At the DFT (PBE) level, Mo2CoS4 in C2/m, no. 12 shows a unit-cell edge length a of 12.39 Å, a lattice parameter b of 3.201 Å, a c lattice constant of 5.921 Å, a crystallographic density Dx of 5.904 g/cm^3, a nearest-neighbor distance averaged over all atoms of 2.332 Å and a lattice angle β of the conventional cell of 114.8 deg. In the lab, it shows a = 13.091, b = 3.277, c = 5.897 Å (diffraction, on the paper's own axes).
According to DFT (PBE), ordered Sn0.25Ge0.5Si0.25O2 in Pm, no. 6 has a polycrystalline transverse sound velocity of 4.566 km/s and a Debye temperature from elastic constants of 701.9 K.
At the MACE-MPA-0 (machine-learned potential) level, a sheet of Ga6TeSe2S3 (remark: doubtful: the cell and its end members may not have kept one structure) shows a mixing enthalpy ΔH_mix with respect to Ga2SeS and Ga2TeS in the same 2D structure of -4.653 meV/atom.
According to DFT (r2SCAN), ordered LaMg0.25Zn0.75 in Im-3m, no. 229 has a calculated band gap of 0.00 eV.
According to DFT (PBEsol), the (10-10) Ga5AlN6 surface in P31m, no. 157 (9.5 Å thick layer) has an EA of 3.94 eV.
At the DFT (r2SCAN) level, the (11-20) CoAgCu surface in P3m1, no. 156 (6.6 Å thick layer) (remark: not the ground state) shows a calculated band gap of 0.00 eV.
According to DFT (PBEsol), the (0 1 0) FeNiB surface in Ima2, no. 46 (7.5 Å thick layer) has a nearest-neighbor distance averaged over all atoms of 2.028 Å, a height difference between the highest and lowest nuclei in the film of 6.537 Å and a separation of the closest pair of atoms of 1.898 Å.
According to HSE06@PBE, a nitrogen-for-oxygen substitution (site 2 of 3) in thortveitite-type indium pyrosilicate (4.76% N doping) (remark: doubtful) has a calculated maximum bandgap in the neighbourhood of the Fermi energy of 2.453 eV.
At the hybrid DFT (HSE06) level, the (11-20) surface of CdZnS2 in R3m (9.8 Å film) shows a calculated band gap of 3.07 eV.
According to DFT (r2SCAN), the (0 0 1) ordered Ge0.5Sn0.5O2 surface in P2_1/c, no. 14 (7.7 Å thick layer) has an EA of 5.82 eV.
According to RPBE, a two-dimensional crystal of 2H-tungsten(IV) telluride (2-layer slab) has an ionization potential of 4.45 eV.
According to DFT (PBE), a neutral tin vacancy defect (site 2 of 3) in ordered Sn0.3125Ge0.6875 in Pmm2, no. 25 (in the tin-rich limit, using a cell of 32 atoms) (remark: doubtful: it includes the strain energy of another functional's geometry) has a defect formation energy of 1.39 eV.
At the PBE+D3(BJ) level, a neutral oxygen interstitial in alpha-Bi2SeO5 (32 atoms/cell) shows a calculated maximum bandgap in the neighbourhood of the Fermi energy of 2.890 eV and a calculated ε(lowest unoccupied) − ε(highest occupied) of 2.890 eV.
According to SevenNet-0 (machine-learned potential), the (1 0 0) ordered Mg0.5Zn0.5F2 surface in Cmmm, no. 65 (13.4 Å thick layer) has a γ_surf of 0.44 J/m2.
According to DFT (PBEsol), a neutral H interstitial in NaI in Fm-3m (32-atom cell, Na-rich) has a defect formation energy of 2.13 eV.
According to DFT (LDA), In2PBr in Pmn21 (remark: doubtful: the k-points may have missed a band edge, or a crossing of bands) has a calculated band gap of 0.18 eV.